| Formula | Symmetry | Theory | Remark | Result | expt. |
|---|---|---|---|---|---|
| CuNd2Ge2O8 | Cm, no. 8 | r²SCAN | 4f levels left out | calculated smallest direct band-gap energy Eg,dir 1.81 eV | - |
| Hf7Ca2O16 | R-3, no. 148 | HSE | - | calculated smallest direct band-gap energy Eg,dir 6.00 eV; calculated band gap with SOC 5.97 eV; calculated Eg^dir (with SOC) 6.00 eV | - |
| GaN3H9F3 | P2_1/c, no. 14 | HSE | - | calculated smallest direct band-gap energy Eg,dir 7.06 eV; calculated band gap with SOC 7.02 eV | - |
| Ca5SeS4 | C2/m | HSE | - | calculated smallest direct band-gap energy Eg,dir 3.70 eV; calculated band gap with SOC 3.18 eV | - |
| IrPuSrO6 | P-31c, no. 163 | HSE | - | calculated smallest direct band-gap energy Eg,dir 1.47 eV | - |
| NpPb2SrO8 | Cmmm, no. 65 | HSE | - | calculated smallest direct band-gap energy Eg,dir 2.14 eV | - |
| Rb2SbClF6 | C2/m | HSE | - | calculated smallest direct band-gap energy Eg,dir 3.85 eV; calculated band gap with SOC 3.85 eV; calculated Eg^dir (with SOC) 3.85 eV | - |
| ordered Sr0.75Ca0.25S | Cmmm, no. 65 | GW (G0W0@r²SCAN) | - | calculated smallest direct band-gap energy Eg,dir 4.38 eV; quasiparticle weight at the valence band maximum 0.78; quasiparticle weight at the conduction band minimum 0.83; calculated band gap with SOC 4.35 eV; calculated Eg^dir (with SOC) 4.35 eV | - |
| C11H10N2O2 | Cc | r²SCAN+rVV10 | - | calculated smallest direct band-gap energy Eg,dir 3.29 eV | - |
| LiGaO2 | Pna21 | HSE | - | calculated smallest direct band-gap energy Eg,dir 5.09 eV; calculated band gap with SOC 5.09 eV | band gap = 5.6 eV (powder, optical band gap) |
| Ra2TeSe2 | I4/mmm, no. 139 | r²SCAN+rVV10 | - | calculated smallest direct band-gap energy Eg,dir 2.12 eV; calculated band gap with SOC 1.47 eV | - |
| AgCoNa2H6 | P-3m1, no. 164 | r²SCAN | - | calculated smallest direct band-gap energy Eg,dir 2.14 eV | - |